DFT results

cubic CoNi₂Si [F4̄3m, no. 216] was studied in r2SCAN meta-GGA, where its largest atomic moment equals 1.52 μB, its magnetisation equals 0.54 T, its size of the spin polarisation at Fermi level equals 64 % and its lead of parallel spins over the best other order equals 1 meV per magnetic atom.

Within r2SCAN meta-GGA, monoclinic bismuth iron oxide [Cm, no. 8] is found to have a largest atomic moment of 3.63 μB, a magnetisation of 0.00 T and a lead of parallel spins over the best other order of -208.4 meV per magnetic atom. In the lab, BiFeO3 (rhombohedral perovskite) shows a saturation magnetisation of 0.00616 T (weak ferromagnetism of antiferromagnet, polycrystalline film on glass). In the lab, BiFeO3 (rhombohedrally distorted perovskite, R3c) shows an ordered moment of 4.11 μB (single crystal, for Fe).

orthorhombic CeBC₃ [Pbam, no. 55] was studied in DFT (PBE), where its largest atomic moment equals 0.45 μB, its magnetisation equals 0.12 T, its size of the spin polarisation at Fermi level equals 58 % and its lead of parallel spins over the best other order equals 2 meV per magnetic atom.

Within r2SCAN meta-GGA, FeScO2(OH)2 [P21] is found to have a largest atomic moment of 3.81 μB, a magnetisation of 0.00 T and a lead of parallel spins over the best other order of -152 meV per magnetic atom.

FeBr3 [Pnnm] was studied in r²SCAN+U+rVV10, where its largest atomic moment equals 3.96 μB, its magnetisation equals 0.00 T and its lead of parallel spins over the best other order equals -85 meV per magnetic atom. Experimentally, FeBr3 (R-3) has an ordered moment of 4.9 μB (single crystal, for Fe, 4.8 K, single-crystal neutron diffraction).

Within r2SCAN meta-GGA, cubic VFeK₂F₆ [Fm3̄m, no. 225] (remark: the magnetic order is undecided) is found to have a largest atomic moment of 3.37 μB and a magnetisation of 0.00 T.

Within r²SCAN+U, triclinic InFeI₄Br [P1, no. 1] is found to have a largest atomic moment of 3.45 μB, a magnetisation of 0.00 T and a lead of parallel spins over the best other order of -1 meV per magnetic atom.

tetragonal PtPd₂FeMn [I4₁/amd, no. 141] was studied in r2SCAN meta-GGA, where its largest atomic moment equals 4.00 μB, its magnetisation equals 0.00 T, its size of the spin polarisation at Fermi level equals 0.0 % and its lead of parallel spins over the best other order equals -82.9 meV per magnetic atom.

Within r²SCAN+U, Fe3O4 [Cmc21] is found to have a largest atomic moment of 3.90 μB, a magnetisation of 0.67 T and a lead of parallel spins over the best other order of -94 meV per magnetic atom. In the lab, Fe3O4 (Fd-3m) shows an ordered moment of 4 μB (powder, for Fe, 298 K, A (tetrahedral) site, room temperature uncertain). In the lab, Fe3O4 (spinel, Fd-3m) shows a saturation magnetisation of 0.6 T (298 K).

hexagonal GaMn₂ [P6/mmm, no. 191] was studied in DFT (PBE), where its largest atomic moment equals 2.42 μB, its magnetisation equals 0.00 T, its size of the spin polarisation at Fermi level equals 0.0 % and its lead of parallel spins over the best other order equals -151 meV per magnetic atom. Measurements on GaMn2 (D0_22, I4/mmm) find a saturation magnetisation of 0.59 T (298 K).

Within DFT (PBE), monoclinic CrAlRb₂O₄ [C2, no. 5] is found to have a largest atomic moment of 2.18 μB, a magnetisation of 0.26 T and a lead of parallel spins over the best other order of 6 meV per magnetic atom.

monoclinic dichromium pentoxide [C2/m, no. 12] was studied in r²SCAN+U, where its largest atomic moment equals 0.74 μB, its magnetisation equals 0.00 T and its lead of parallel spins over the best other order equals -92 meV per magnetic atom.

rhombohedral HfCu₃Cs₂F₁₂ [R3̄m, no. 166] was studied in r2SCAN meta-GGA (remark: the magnetic order is undecided), where its largest atomic moment equals 0.76 μB, its magnetisation equals 0.04 T and its lead of parallel spins over the best other order equals -34 meV per magnetic atom.

monoclinic IrFeO₄ [P2₁/c, no. 14] was studied in r²SCAN+U, where its largest atomic moment equals 3.91 μB, its magnetisation equals 0.00 T, its size of the spin polarisation at Fermi level equals 0.0 % and its lead of parallel spins over the best other order equals -73.8 meV per magnetic atom.

Within r2SCAN meta-GGA, orthorhombic Pb₅GaMn₆Sc [Pmm2, no. 25] is found to have a largest atomic moment of 4.07 μB, a magnetisation of 0.03 T and a size of the spin polarisation at Fermi level of 4 %.

triclinic RhBaK₃O₅ [P1, no. 1] was studied in r2SCAN meta-GGA, where its largest atomic moment equals 0.89 μB, its magnetisation equals 0.00 T and its lead of parallel spins over the best other order equals -4 meV per magnetic atom.

Ho2CoPa4O14 [C2/m] was studied in r²SCAN+U (remark: 4f moments left out), where its largest atomic moment equals 2.72 μB, its magnetisation equals 0.00 T and its lead of parallel spins over the best other order equals -1 meV per magnetic atom.

orthorhombic Tl₃Ho₅ [Pnma, no. 62] was studied in r2SCAN meta-GGA (remark: 4f moments left out), where its largest atomic moment equals 0.04 μB, its magnetisation equals 0.03 T and its size of the spin polarisation at Fermi level equals 8 %.

Within r2SCAN meta-GGA, trigonal Mn₂Bi₂Se₅ [P3̄m1, no. 164] is found to have a largest atomic moment of 4.43 μB, a magnetisation of 0.00 T and a lead of parallel spins over the best other order of -25 meV per magnetic atom.

Within r2SCAN meta-GGA, trigonal Rh₃Mn₂Hf [P3̄m1, no. 164] is found to have a largest atomic moment of 3.96 μB, a magnetisation of 1.18 T, a size of the spin polarisation at Fermi level of 54 % and a lead of parallel spins over the best other order of 48 meV per magnetic atom.

orthorhombic RuMnO₄ [Cmmm, no. 65] was studied in r2SCAN meta-GGA, where its largest atomic moment equals 2.54 μB, its magnetisation equals 0.20 T and its size of the spin polarisation at Fermi level equals 79 %.

Within DFT (PBE), Na2CoSiO4 [Pc] is found to have a largest atomic moment of 2.34 μB, a magnetisation of 0.00 T and a lead of parallel spins over the best other order of -1 meV per magnetic atom. Measurements on Na2CoSiO4 (phase not stated) find an ordered moment of 2.7 μB (for Co, 1.2 K).

orthorhombic MnAgBr₄ [Fdd2, no. 43] was studied in r²SCAN+U, where its largest atomic moment equals 4.52 μB, its magnetisation equals 0.28 T, its size of the spin polarisation at Fermi level equals 88 % and its lead of parallel spins over the best other order equals 10 meV per magnetic atom.

Within r2SCAN meta-GGA, tetragonal PtCo₂Nb [I4̄m2, no. 119] is found to have a largest atomic moment of 1.66 μB, a magnetisation of 0.49 T, a size of the spin polarisation at Fermi level of 29 % and a lead of parallel spins over the best other order of 30 meV per magnetic atom.

Within r²SCAN+U, hexagonal InFeZn₂O₅ [P6₃/mmc, no. 194] is found to have a largest atomic moment of 3.80 μB, a magnetisation of 0.00 T and a lead of parallel spins over the best other order of -204 meV per magnetic atom.

Within r2SCAN meta-GGA, hexagonal MnZr₅Sb₃ [P6̄2m, no. 189] is found to have a largest atomic moment of 3.38 μB, a magnetisation of 0.00 T and a size of the spin polarisation at Fermi level of 0.0 %.

Within r²SCAN+U, Cu2Mn3O8 [R3m] is found to have a largest atomic moment of 2.72 μB, a magnetisation of 0.59 T and a lead of parallel spins over the best other order of 21 meV per magnetic atom.

Ca2YRuO6 [P1] was studied in r2SCAN meta-GGA, where its largest atomic moment equals 1.58 μB, its magnetisation equals 0.00 T and its lead of parallel spins over the best other order equals -19 meV per magnetic atom.

tetragonal Ag₂EuSi₂ [I4/mmm, no. 139] was studied in DFT (PBE), where its largest atomic moment equals 6.69 μB, its magnetisation equals 0.00 T, its size of the spin polarisation at Fermi level equals 0.0 % and its lead of parallel spins over the best other order equals -11 meV per magnetic atom.

CsRbFe2Te4 [C2] was studied in r²SCAN+rVV10, where its largest atomic moment equals 3.35 μB, its magnetisation equals 0.00 T and its lead of parallel spins over the best other order equals -392 meV per magnetic atom.

Ti3Fe9Si4 [P4/mmm] was studied in r2SCAN meta-GGA, where its largest atomic moment equals 2.88 μB, its magnetisation equals 0.26 T, its size of the spin polarisation at Fermi level equals 91 % and its lead of parallel spins over the best other order equals 10 meV per magnetic atom.

tetragonal FeMn₂Se₄ [I4̄2m, no. 121] was studied in r2SCAN meta-GGA, where its largest atomic moment equals 3.93 μB, its magnetisation equals 0.27 T, its size of the spin polarisation at Fermi level equals 100 % and its lead of parallel spins over the best other order equals -221 meV per magnetic atom.